crystal	space group	measured	functional	result
TiBaS₃	Cmc2₁, No. 36	TiBaS3 (P63/mmc): volume = 22.92 Å³/atom (diffraction)	r²SCAN+rVV10	volume 22.9 Å³/atom
SbSBr	Pnma, No. 62	optical gap = 2.2 eV (approximate, light absorption), density = 4.94 g/cm³ (298 K, X-ray)	HSE06+D3	calculated least direct gap 2.55 eV; density 5.13 g/cm³; energy above competing phases -38 meV/atom
BiRhCa	F4̄3m, No. 216	-	r2SCAN meta-GGA	density 7.94 g/cm³; energy above competing phases 147 meV/atom; cohesive energy 3.79 eV/atom; states at Fermi level 0.90 per eV per atom
PbBa₃O₄	R3m, No. 160	-	HSE06 hybrid DFT	calculated band gap 2.81 eV
Sn₅Nb₃Cs₂I	P6̄m2, No. 187	-	DFT (PBEsol)	density 5.37 g/cm³; states at Fermi level 0.51 per eV per atom
BaMgAs2O7	P-1	-	r²SCAN+rVV10	volume 14.2 Å³/atom
NbHgO₃	C2/m, No. 12	-	HSE06 hybrid DFT	calculated band gap 3.61 eV
VTh₂N₃	Immm, No. 71	-	r²SCAN+rVV10	density 10.50 g/cm³; energy above competing phases -60 meV/atom; cohesive energy 7.09 eV/atom; states at Fermi level 0.19 per eV per atom
V₂PbO₆	P3̄, No. 147	V2PbO6 (Pnma): density = 5.88 g/cm³	r²SCAN+rVV10	density 5.90 g/cm³; cohesive energy 5.68 eV/atom
Zr3Pt3Sb4	I-43d	-	r2SCAN meta-GGA	energy of formation -0.91 eV/atom
PbSr₄O₅	I4/m, No. 87	-	r2SCAN meta-GGA	density-of-states mass of the electrons 3.295 mₑ; electron mass in the lightest direction 0.181 mₑ; electron mass in the heaviest direction 9.00 mₑ; electrons' distance to the next band at their edge 0.74 eV; density-of-states mass of the holes 4.26 mₑ; hole mass in the lightest direction 0.212 mₑ
Pt₂NaSe₃	R3̄m, No. 166	-	r²SCAN+rVV10	density 8.01 g/cm³; energy above competing phases 11 meV/atom; cohesive energy 4.21 eV/atom
wurtzite TlP	-	-	HSE06 hybrid DFT	net moment 0.00 μB/atom
NiYbGeH	P4/nmm, No. 129	-	DFT (PBEsol)	net moment 0.00 μB/atom
CdPbS₂	R3̄m, No. 166	-	DFT (PBEsol)	static permittivity 60.7
Pb₂K₂O₃	I2₁3, No. 199	-	HSE06 hybrid DFT	calculated least direct gap 2.45 eV; calculated band gap with spin-orbit coupling 1.76 eV
ordered Ba₀.₅Sr₀.₅BeSi	P6̄m2, No. 187	-	r2SCAN meta-GGA	energy of formation -0.27 eV/atom
Ni₂LaP₂	I4/mmm, No. 139	-	r2SCAN meta-GGA	shear modulus 50 GPa; Young's modulus 129 GPa
MgKSb	P4/nmm, No. 129	-	HSE06 hybrid DFT	calculated least direct gap 1.87 eV; density 3.21 g/cm³
Li₂GeWO₆	R3, No. 146	-	HSE06 hybrid DFT	calculated band gap 4.42 eV
Al₃ZnCa	I4mm, No. 107	-	anisotropic Eliashberg theory in PBEsol	superconducting temperature by anisotropic Eliashberg theory 0.0 K
Ge₂TeI₂	P3̄m1, No. 164	-	r2SCAN meta-GGA	electronic permittivity 13.60
CdPd₃	I4/mmm, No. 139	-	r2SCAN meta-GGA	net moment 0.00 μB/atom
Hg3Sb2OF6	C2	-	r²SCAN with independent particles and HSE06's gap, at long wavelengths	long-wave birefringence by independent particles 0.518; long-wave refractive index by independent particles 1.94